DFT results

With DFT (PBEsol), we obtain for Cs2AgYCl6 [Fm-3m] (window: 100 400) a frequency of the most intense Raman mode in the 100–400 cm⁻¹ range of 295 1/cm, a Raman scattering efficiency of the strongest peak in the 100–400 cm⁻¹ range of 109.3 10⁻⁹ per cm and steradian, a total Raman scattering efficiency in the 100–400 cm⁻¹ range (excluding LO modes) of 177.8 10⁻⁹ per cm and steradian, an area fraction of the most intense Raman band in the 100–400 cm⁻¹ range among all bands above 50 cm⁻¹ (excluding longitudinal modes) of 61 % and a highest Γ-point phonon frequency without LO–TO splitting of 295 1/cm.
When Cs2NaYCl6 (Fm-3m) is measured, the highest zone-centre phonon is 285 cm⁻¹ (Raman spectroscopy). Calculations on double perovskite dicesium sodium yttrium hexachloride (window: 100 400) with r2SCAN meta-GGA yield a frequency of the most intense Raman mode in the 100–400 cm⁻¹ range of 122 1/cm, a Raman scattering efficiency of the strongest peak in the 100–400 cm⁻¹ range of 87.5 10⁻⁹ per cm and steradian, a total Raman scattering efficiency in the 100–400 cm⁻¹ range (excluding LO modes) of 115.4 10⁻⁹ per cm and steradian, an area of the most intense Raman band in the 100–400 cm⁻¹ range as a percentage of the full-spectrum area of 76 % and a highest Γ-point phonon frequency without LO–TO splitting of 286 1/cm.